Task: estimate the PBEsol result for a neutral Si vacancy (site 3 of 7) in Si7C in Cm (32-atom cell) (remark: doubtful: the result may have an error that comes from the set-up or the analysis).
Answer: mean outward shift of the defect site's first shell of neighbours 0.539 Å

Task: estimate the PBEsol result for the TaP(11-20) surface in P-6m2 (t_film = 9.9 Å).
Answer: mean distance to the nearest neighbour 2.482 Å, distance between the film's outermost nuclei 8.319 Å and shortest distance between two atoms 2.446 Å

Q: What does PBEsol give for the CaF2-type NiSi2(111) surface (t_film = 9.3 Å)?
A: The surface energy is 1.2 J/m2.

Q: What does PBEsol+D3 give for In substituting for Mg in rutile MgF2 in P42/mnm (1 in 8)?
A: The net spin moment of the cell is 0.926 μB and the largest spin moment on one atom is 0.291 μB.

Q: What does rVV10 give for SnPb3O4 in I4mm?
A: The formation energy is -1.3 eV/atom.

Q: What does optB88-vdW give for Y4As2S3 in P-6m2?
A: The volume is 26 Å³/atom.

Task: estimate the r2SCAN result for the β-MoB(001) surface (t_film = 9.2 Å).
Answer: density of states within about 0.2 eV of the Fermi level 0.597 states/eV per atom

Q: What does RPBE give for TiNbCo6 in P4/mmm?
A: The density of states within about 0.4 eV of the Fermi level is 1.321 states/eV per atom.

Q: What does PBE give for the CrGeTe2(001) surface in Pnnm (t_film = 6.1 Å)?
A: The mean distance to the nearest neighbour is 2.818 Å, the distance between the film's outermost nuclei is 4.103 Å and the shortest distance between two atoms is 2.786 Å.

Q: What does MACE-MPA-0 (machine-learned potential) give for CrB-type VB in Cmcm?
A: The volume is 9 Å³/atom.
When it is measured, the volume is 9.16 Å³/atom (295 K, diffraction).

Task: estimate the PW91 result for LiSr4Mg in I422.
Answer: density of states within about 0.4 eV of the Fermi level 1.130 states/eV per atom

Q: What does LDA give for a 2D form of Al5GaTe2Se4?
A: The hole mass (harmonic mean over directions) is 0.260 m_e.

Task: estimate the PBE+D3(BJ) result for a 2D form of Bi2SbAsSeTe5 in Pm (1L).
Answer: mean distance to the nearest neighbour 2.944 Å, height between the outermost atoms 7.447 Å, lattice constant a 4.194 Å and lattice constant b 7.314 Å

Task: estimate the PET-OMAD-S (machine-learned potential) result for Hf5ZrN6 in C2/m.
Answer: formation energy -1.9 eV/atom

Q: What does PET-OMat-S (machine-learned potential) give for the Hg2PBr(11-20) surface in R3m (t_film = 6.5 Å)?
A: The surface energy is 0.0 J/m2.

Task: estimate the SevenNet-0 (machine-learned potential) result for the ZrTi2N3(10-10) surface in P-3m1 (t_film = 8.0 Å).
Answer: surface energy 2.2 J/m2

Task: estimate the HSE06 result for the Li2ClI(11-20) surface in R-3m (t_film = 8.0 Å).
Answer: electron affinity 1.8 eV

Task: estimate the SCAN result for neutral Sn_Te (site 2 of 2) in Sn2SSeTe2 in P3m1 (24-atom supercell).
Answer: density of states within about 0.4 eV of the Fermi level 0.409 states/eV per atom

Task: estimate the PBE result for neutral Pt_i in PtNi3Si4 in Pmc21 (32-atom supercell).
Answer: density of states within about 0.4 eV of the Fermi level 0.293 states/eV per atom

Task: estimate the r2SCAN+rVV10 result for TiPtS2Se2 in P-3m1.
Answer: density of states within about 0.4 eV of the Fermi level 0.171 states/eV per atom

Q: What does SevenNet-0 (machine-learned potential) give for the MgSiO3(001) surface in C2/m (t_film = 16.5 Å)?
A: The surface energy is 1.4 J/m2.

Task: estimate the PBEsol result for Sc3AlN4 in C2/m.
Answer: formation energy -1.8 eV/atom

Q: What does PBEsol give for neutral H_i in BeZnSe2 in R3m (28-atom supercell)?
A: The calculated widest gap near the Fermi level is 1.565 eV and the calculated gap between filled and empty levels is 0.520 eV.

Task: estimate the PET-OMat-S+D3(BJ) (machine-learned potential) result for a neutral Cd vacancy (next to 4 Te) in Cd3SeTe2 in P3m1 (24-atom cell, from the pure elements).
Answer: formation energy 2.3 eV

Task: estimate the LDA result for a sheet of 1T-CrTe2 in P-3m1 (1 layer).
Answer: work function 5.4 eV

Task: estimate the r2SCAN+rVV10+SOC result for a 2D form of BiSbTe3 in P2/m (1L) (remark: doubtful: it includes the strain energy of another functional's geometry).
Answer: formation energy -0.1 eV/atom

Q: What does r2SCAN give for neutral V_Ge (site 3 of 4) in GeSi3 in P3m1 (48-atom supercell) (remark: doubtful)?
A: The net spin moment of the cell is 0.497 μB and the largest spin moment on one atom is 0.058 μB.

Q: What does LDA give for the CdTe(110) surface (t_film = 9.4 Å)?
A: The electron affinity is 3.9 eV.
Experiment gives CdTe (cubic, F-43m) an electron affinity of 4.28 eV.

Task: estimate the r2SCAN result for TaW2N3 in Pm.
Answer: volume 10 Å³/atom

Task: estimate the LDA result for the FePdNi(010) surface in Imm2 (t_film = 5.3 Å).
Answer: net magnetic moment 1.4 μB/atom

Q: What does r2SCAN give for the WC-type MoN(11-20) surface in P-6m2 (t_film = 8.5 Å)?
A: The work function is 4.3 eV.
Experimentally, MoN (phase not stated) has a work function of 5.33 eV (capacitor top electrode material).

Task: estimate the MS2 result for the Hf3Ge2(100) surface in P4/mbm (t_film = 7.1 Å).
Answer: calculated band gap 0.0 eV
In experiments on bulk Hf3Ge2 (P4/mbm), the band gap is 0 eV (metallic, no gap).